DFT results

crystal; symmetry; case; theory; remark; result; measured
δ-tungsten mononitride; P-6m2; -0.8% equibiaxial strain in (0001); GGA-PBE; -; "density of states within about 0.2 eV of the Fermi level 0.522 states/eV per atom; mean Fermi velocity 7.046 10⁵ m/s; energy relative to the unstrained cell 3.032 meV/atom; mean in-plane stress, positive in tension -5.786 GPa"; -
InAlTe3; R-3; -; WC; doubtful; density of states within about 0.2 eV of the Fermi level 0.026 states/eV per atom; -
PtIrW2; Pmm2; -1.5% equibiaxial strain in (100); r²SCAN; -; "density of states within about 0.2 eV of the Fermi level 0.461 states/eV per atom; mean Fermi velocity 5.422 10⁵ m/s; energy relative to the unstrained cell 15.15 meV/atom; mean in-plane stress, positive in tension -10.95 GPa"; -
Al4CuRh; I422; -; LDA; doubtful; density of states within about 0.2 eV of the Fermi level 0.366 states/eV per atom; -
NaCl-type zirconium monoarsenide; -; -; GGA-PBEsol; -; "density of states within about 0.2 eV of the Fermi level 0.491 states/eV per atom; mean Fermi velocity 7.413 10⁵ m/s; energy relative to the P63/mmc structure 68.74 meV/atom"; -
CuCo; Pmmn; -; GGA-PBEsol; -; "density of states within about 0.2 eV of the Fermi level 0.867 states/eV per atom; mean Fermi velocity 3.090 10⁵ m/s; spin polarisation near the Fermi level -61.54 %; shear modulus (Hill average) 78.98 GPa; Young's modulus (Hill average) 208.4 GPa; largest spin moment on one atom 1.500 μB"; -
In2KCP; P4mm; -2.25% equibiaxial strain in (110); GGA-PBE; doubtful; density of states within about 0.2 eV of the Fermi level 0.147 states/eV per atom; -
vanadium(III) oxybromide (VOBr); -; 2D sheet, +1% equibiaxial in-plane strain; revPBE; -; "density of states within about 0.2 eV of the Fermi level 0.843 states/eV per atom; spin polarisation near the Fermi level 100 %; largest spin moment on one atom 1.963 μB; energy relative to the unstrained cell 1.804 meV/atom; mean in-plane stress, positive in tension 1.136 N/m"; -
Ti3Se2Te4; P3m1; -; LDA; -; density of states within about 0.2 eV of the Fermi level 0.454 states/eV per atom; -
CoGaO3; Pm-3m; -; GGA-PBEsol; -; "density of states within about 0.2 eV of the Fermi level 0.714 states/eV per atom; spin polarisation near the Fermi level -63.11 %"; -
Ag3W4; Fmm2; -4.5% [001] uniaxial strain; RPBE; -; density of states within about 0.2 eV of the Fermi level 0.603 states/eV per atom; -
Hf4ZrC2N3; Imm2; -0.5% biaxial strain in the (001) plane; GGA-PBE; -; "density of states within about 0.2 eV of the Fermi level 0.268 states/eV per atom; energy relative to the unstrained cell 1.181 meV/atom; mean in-plane stress, positive in tension -2.821 GPa"; -
ZrTaSi2; P21/m; -; RPBE; -; density of states within about 0.2 eV of the Fermi level 0.456 states/eV per atom; -
CuPtCo2; Cm; -; r²SCAN; -; "density of states within about 0.2 eV of the Fermi level 0.734 states/eV per atom; mean Fermi velocity 3.329 10⁵ m/s; spin polarisation near the Fermi level -59.60 %; largest spin moment on one atom 2.034 μB"; -
Fe3Co7; Amm2; -2% biaxial strain in the (001) plane; GGA-PBEsol; -; "density of states within about 0.2 eV of the Fermi level 1.446 states/eV per atom; largest spin moment on one atom 2.173 μB; mean in-plane stress, positive in tension -6.455 GPa"; -
Pd4TiCaP4; C2/m; -; revTPSS; -; density of states within about 0.2 eV of the Fermi level 0.448 states/eV per atom; -
NbLuSe6; -; 2D sheet; r²SCAN; -; density of states within about 0.2 eV of the Fermi level 0.229 states/eV per atom; -
CsB2C6; Amm2; -; WC; doubtful: the k-mesh, or the interpolation on it, may be too coarse; density of states within about 0.2 eV of the Fermi level 0.233 states/eV per atom; -
T′-Nd2CuO4; I4/mmm; -; GGA-PBE; -; "density of states within about 0.2 eV of the Fermi level 1.416 states/eV per atom; spin polarisation near the Fermi level 94.19 %; largest spin moment on one atom 2.740 μB"; ordered moment = 1.3 μB (for Nd, roughly, at 0.4 K, by neutron scattering, on a single crystal)
TaNbNi2Si4; Pmmm; at 2.5 GPa; GGA-PBE; -; density of states within about 0.2 eV of the Fermi level 0.298 states/eV per atom; -
Li6BSi2; P-62m; on the lattice of Ti6BSi2; revPBE; -; density of states within about 0.2 eV of the Fermi level 0.467 states/eV per atom; -
Pb3Si5; Pmm2; -0.5% [100] uniaxial strain; GGA-PBEsol; -; "density of states within about 0.2 eV of the Fermi level 0.292 states/eV per atom; energy relative to the unstrained cell 0.113 meV/atom; uniaxial stress, positive in tension -0.242 GPa"; -
Ni5Pd3; Pm; -1.2% equibiaxial strain in (001); AM05; -; "density of states within about 0.2 eV of the Fermi level 1.933 states/eV per atom; spin polarisation near the Fermi level -78.74 %; largest spin moment on one atom 0.751 μB"; -
ZrTiSiGe; Pm; at 6 GPa; GGA-PBEsol; -; density of states within about 0.2 eV of the Fermi level 0.257 states/eV per atom; -
titanium monosulfide (TiS); P63/mmc; +0.75% equibiaxial strain in (0001); GGA-PBE; -; "density of states within about 0.2 eV of the Fermi level 0.673 states/eV per atom; mean Fermi velocity 2.634 10⁵ m/s; energy relative to the unstrained cell 1.314 meV/atom; mean in-plane stress, positive in tension 1.638 GPa"; -
NbWSi2; Immm; lattice fixed to that of TiNbSi2; optB88-vdW; -; "density of states within about 0.2 eV of the Fermi level 0.592 states/eV per atom; mean Fermi velocity 6.784 10⁵ m/s"; -
Pt4Si3Ge; Pm; -; r²SCAN; -; density of states within about 0.2 eV of the Fermi level 0.223 states/eV per atom; -
Mg2CdZnSe4; P4/mmm; -0.75% biaxial strain in the (110) plane; r²SCAN; doubtful; density of states within about 0.2 eV of the Fermi level 0.061 states/eV per atom; -
Sn2MoSe6; R-3; -; LDA; -; density of states within about 0.2 eV of the Fermi level 0.456 states/eV per atom; -
ReNi2Zn; Pmmm; -; LDA; -; "density of states within about 0.2 eV of the Fermi level 0.801 states/eV per atom; mean Fermi velocity 2.642 10⁵ m/s"; -
Ga2NP; P-6m2; -; vdW-DF-cx; doubtful; density of states within about 0.2 eV of the Fermi level 0.085 states/eV per atom; -
Ba3Al2Pb2; Immm; on the lattice of Ba3Al2Sn2; rVV10; -; density of states within about 0.2 eV of the Fermi level 0.385 states/eV per atom; -